How well do first-principles methods describe Cr3BO6 (Pnma)?

Volume. Calculations give 9.12 Å³/atom with HSE06 hybrid DFT, 9.2 Å³/atom with r²SCAN+U and 9.15 Å³/atom with r2SCAN meta-GGA. Experiment gives 9.14 Å³/atom (diffraction).